Simulation summary

Cs2SeF2Cl4 (I4/mmm, no. 139), Sb atom occupying a Se lattice site, substituted fraction x = 1/4 by PBEsol => calculated widest band gap in the vicinity of the Fermi level 1.171 eV, calculated electronic gap between occupied and empty levels 0.250 eV
fluorite calcium fluoride by rMS-RPBEl => calculated widest band gap in the vicinity of the Fermi level 7.772 eV, calculated electronic gap between occupied and empty levels 7.772 eV [measured: band gap = 11.8 eV]
ordered Mg0.5Cd0.5S0.5Se0.5 (Cm, no. 8), neutral Mg vacancy (next to 3 S and 1 Se), 36-atom supercell by HSE06 => calculated widest band gap in the vicinity of the Fermi level 1.948 eV, calculated electronic gap between occupied and empty levels 0.000 eV, total spin moment m_s of the cell 2 μB, maximum site-projected spin moment 0.569 μB
CsCl-type rubidium hydride, Ba atom occupying a Rb lattice site, substituted fraction x = 1/16 by HSE06 => calculated widest band gap in the vicinity of the Fermi level 3.042 eV, calculated electronic gap between occupied and empty levels 0.000 eV [measured: undoped RbH (Fm-3m): optical gap = 4.91 eV (at an unstated temperature, by optical transmission)]
Sr3NiPtO6 (R-3c, no. 167), neutral Sr vacancy, 44-atom supercell by PBEsol (remark: doubtful: the moment doesn't fit the electron count, so bands are partly filled on this k-mesh) => calculated widest band gap in the vicinity of the Fermi level 0.540 eV, calculated electronic gap between occupied and empty levels 0.000 eV
Pb2Ti3O8 (P-1, no. 2), Sb atom occupying a Pb lattice site, substituted fraction x = 1/4 by vdW-DF-cx => calculated widest band gap in the vicinity of the Fermi level 1.901 eV, calculated electronic gap between occupied and empty levels 0.054 eV
ZnFePO5 (P-1, no. 2), Sb atom occupying a P lattice site, substituted fraction x = 1/4 by HSE06 (remark: doubtful) => calculated widest band gap in the vicinity of the Fermi level 3.435 eV
ordered Ga0.8Al0.2N (Imm2, no. 44), C atom occupying a N lattice site (next to 4 Ga), substituted fraction x = 1/25 by HSE06 => calculated widest band gap in the vicinity of the Fermi level 2.941 eV, calculated electronic gap between occupied and empty levels 0.000 eV [measured: Ga0.8Al0.2N (alloy, P63mc): band gap = 3.81 eV (film, photoluminescence peak)]
CsGdCdSe3 (Cmcm, no. 63), Bi atom occupying a Cd lattice site, substituted fraction x = 1/6 by HSE06 => calculated widest band gap in the vicinity of the Fermi level 2.219 eV, calculated electronic gap between occupied and empty levels 0.535 eV, total spin moment m_s of the cell 41 μB, maximum site-projected spin moment 6.865 μB [measured: undoped CsGdCdSe3 (Cmcm): band gap = 2.54 eV (single crystal, (001) face)]
Rb2PdP2 (Cmcm), neutral P-on-Pd antisite, 30-atom cell by LDA (remark: doubtful: the moment doesn't fit the electron count, so bands are partly filled on this k-mesh) => calculated widest band gap in the vicinity of the Fermi level 0.694 eV, calculated electronic gap between occupied and empty levels 0.000 eV
P2WO8 (C2/m, no. 12), As atom occupying a P lattice site (site 1 of 2), As doping level: 12.5% by MGGAC => calculated widest band gap in the vicinity of the Fermi level 2.717 eV, calculated electronic gap between occupied and empty levels 2.717 eV
Sb2S2Te (R3m, no. 160), Ge atom occupying a Sb lattice site (next to 3 S and 3 Te), substituted fraction x = 1/14 by LDA (remark: doubtful: the cells may differ in a second way, such as a distortion that only some of them made, so their differences needn't come from the stated change) => calculated widest band gap in the vicinity of the Fermi level 0.546 eV, calculated electronic gap between occupied and empty levels 0.000 eV
NbVO5 (C2), neutral V-on-Nb antisite, 28-atom cell by DD-r²SCANH => calculated widest band gap in the vicinity of the Fermi level 3.361 eV, calculated electronic gap between occupied and empty levels 3.361 eV
Mg3Se2Te (Cc, no. 9), Sb atom occupying a Se lattice site (site 1 of 2), substituted fraction x = 1/16 by HSE06 => calculated widest band gap in the vicinity of the Fermi level 1.425 eV, calculated electronic gap between occupied and empty levels 1.000 eV, total spin moment m_s of the cell 1 μB, maximum site-projected spin moment 0.347 μB
orthorhombic copper zinc silicon selenide, Ag atom occupying a Si lattice site, substituted fraction x = 1/4 by PBEsol => calculated widest band gap in the vicinity of the Fermi level 0.419 eV, calculated electronic gap between occupied and empty levels 0.000 eV [measured: undoped Cu2ZnSiSe4 (wurtz-stannite, Pmn21): band gap = 2.2 eV (indirect, E parallel to c, extrapolated to 0 K)]
SnPt2S4Se2 (P3m1, no. 156), neutral S vacancy (site 4 of 4), 36-atom supercell by LDA => calculated widest band gap in the vicinity of the Fermi level 0.345 eV, calculated electronic gap between occupied and empty levels 0.345 eV